| formula | space group | case | method | remark | result | measured |
|---|---|---|---|---|---|---|
| ScNbO₄ | P2₁ | on the lattice of YNbO4 | DFT (r2SCAN) | - | theoretical electronic band gap 3.09 eV | unstrained ScNbO4 (monoclinic wolframite-type, P2/c): band gap 4.8 eV (powder, UV-vis diffuse reflectance) |
| La2ScAlO6 | P4/mmm | - | MACE-MPA-0 (machine-learned potential) | - | average volume per atom 12.3 Å³/atom | - |
| Pt₃Ni₅Ge₃Si₅ | Pm | +0.5% biaxial strain in the (001) plane | DFT (PBEsol) | - | longest Ni bond length in the first coordination shell 2.978 angstrom; out-of-plane strain ε_⊥ for the (001) orientation -0.562 % | - |
| GaSe | - | sheet | PET-MAD-S 1.6 (machine-learned potential) | - | lowest q = 0 optical phonon frequency ν_opt (minus sign if imaginary) 53.40 cm^-1 | - |
| GeSi4C | Cm | - | DFT (PBE) | - | D(E) averaged from about 0.2 eV below to about 0.2 eV above E_F 0.073 states/eV per atom | - |
| SrMg₂Bi₂ | P3̄m1 | - | DFT (PBEsol) | - | theoretical electronic band gap 0.36 eV | - |
| Ge₃Si | P6̄m2 | - | GFN1-xTB (tight binding) | - | lowest q = 0 optical phonon frequency ν_opt (minus sign if imaginary) 44.30 cm^-1 | - |
| Ba₂LaTaO₆ | C2/m | -1% biaxial strain in the (001) plane | PW91 | - | average volume per atom 16.4 Å³/atom | - |
| Ba3ZrTi2O9 | P4/mmm | - | MACE-MPA-0 (machine-learned potential) | - | E_form -3.26 eV atom⁻¹ | - |
| Be₅Fe₂Al₄ | C2/m | +2.4% biaxial strain in the (001) plane | PET-OMat-S (machine-learned potential) | - | average volume per atom 11.7 Å³/atom | - |
| Pb₂Si₃C₂Ge₃ | R3m | - | DFT (PBE) | - | volumetric mass density 6.048 g cm⁻³; avg. NN distance r_NN 2.211 angstrom; unit-cell parameter a 3.538 angstrom; length of lattice vector c 56.28 angstrom; avg. 1NN shell distance (Pb site) 2.894 angstrom | - |
| CdSnO₂ | P4mm | - | rev-vdW-DF2 | - | unit-cell parameter a 3.973 angstrom; length of lattice vector c 4.411 angstrom; volumetric mass density 6.274 g cm⁻³; avg. NN distance r_NN 2.224 angstrom | - |
| SnSi₄C₂Ge₃ | Cm | -1% biaxial strain in the (001) plane | DFT (r2SCAN) | - | longest Si bond length in the first coordination shell 2.063 angstrom; out-of-plane strain ε_⊥ for the (001) orientation 0.580 % | - |
| LaSc₂LuO₆ | R3 | - | DFT (PBE) | - | theoretical lowest direct bandgap 4.423 eV | - |
| Y₂VCrO₆ | P4/mmm | - | DFT (PBE) | - | E_form -2.61 eV atom⁻¹ | - |
| GeTe | - | nanosheet, +1% biaxial strain in its plane | DFT (PBEsol) | - | strain-induced change in total energy 1.491 meV/atom; average in-plane stress σ_2D (+ tensile, − compressive) 0.641 N/m | - |
| TaV₃O₈ | Cmmm | - | rev-vdW-DF2+U | - | total magnetic moment per atom 0.33 μ_B/atom | - |
| K₄LiF₅ | R3̄m | - | SevenNet-0 (machine-learned potential) | - | E_form -2.67 eV atom⁻¹ | - |
| Cr₄VN₅ | R3̄m | - | DFT (PBEsol) | doubtful | E_form -0.65 eV atom⁻¹ | - |
| Hg₈S₂Se₃Te₃ | Pm | - | PET-MAD-S 1.6 (machine-learned potential) | - | average volume per atom 30.9 Å³/atom | - |
| In₃PAsSb | Cm | - | PBE+D3(BJ) | - | average volume per atom 29.3 Å³/atom | - |
| Mg₃SeTe₂ | Imm2 | +1.5% uniaxial strain along [100] | PET-MAD-S 1.6 (machine-learned potential) | - | average volume per atom 31.2 Å³/atom | - |
| Na3Ag2 | P4/mmm | - | DFT (PBEsol) | - | D(E) averaged from about 0.2 eV below to about 0.2 eV above E_F 0.286 states/eV per atom | - |
| Zr6TiGeO16 | C2 | -3.6% biaxial strain in the (001) plane | DFT (r2SCAN) | - | average volume per atom 10.8 Å³/atom | - |
| LuNiC₂ | Amm2 | - | DFT (PBE) | - | volumetric mass density 9.169 g cm⁻³; avg. NN distance r_NN 1.817 angstrom; unit-cell parameter a 3.481 angstrom; unit cell dimension b 4.496 angstrom; length of lattice vector c 5.964 angstrom; average nearest-neighbor distance at the 4-coordinate Ni site 1.952 angstrom | a = 3.447, b = 4.473, c = 5.979 Å (orthorhombic CeNiC2-type, Amm2 setting, powder XRD, on the paper's own axes) |
| In₂AlN₃ | Cmc2₁ | - | HSE06@PBE | - | theoretical electronic band gap 2.00 eV | - |
| MoCrS₂Se₂ | P3m1 | +1.2% biaxial strain in the (0001) plane | rev-vdW-DF2 | - | average volume per atom 18.7 Å³/atom | - |
| V₃Pd₁₂Ga | P6̄m2 | - | DFT (PBE) | - | unit-cell parameter a 5.523 angstrom; length of lattice vector c 8.980 angstrom | - |
| WSn₃Te₈ | P6̄m2 | - | optB86b-vdW | - | D(E) averaged from about 0.4 eV below to about 0.4 eV above E_F 0.588 states/eV per atom | - |
| AuAsP₂O₇ | C2 | on the lattice of AuSbP2O7 | DFT (PBEsol) | - | avg. NN distance r_NN 1.650 angstrom; average nearest-neighbor distance at the 6-coordinate As site 2.247 angstrom | - |
| antifluorite Mg2Ge | Fm-3m | - | DFT (PBEsol) | - | volumetric mass density 3.131 g cm⁻³; avg. NN distance r_NN 2.754 angstrom; unit-cell parameter a 6.360 angstrom; average nearest-neighbor distance at the 8-coordinate Ge site 2.754 angstrom | density 3.09 g/cm³ (298 K), a = 6.378 Å (300 K) |
| zinc-blende HgSe | F-43m | - | DFT (PBEsol) | - | avg. NN distance r_NN 2.662 angstrom; unit-cell parameter a 6.147 angstrom; average nearest-neighbor distance at the 4-coordinate Se site 2.662 angstrom | a = 6.085 Å (tiemannite, synthetic, X-ray diffraction) |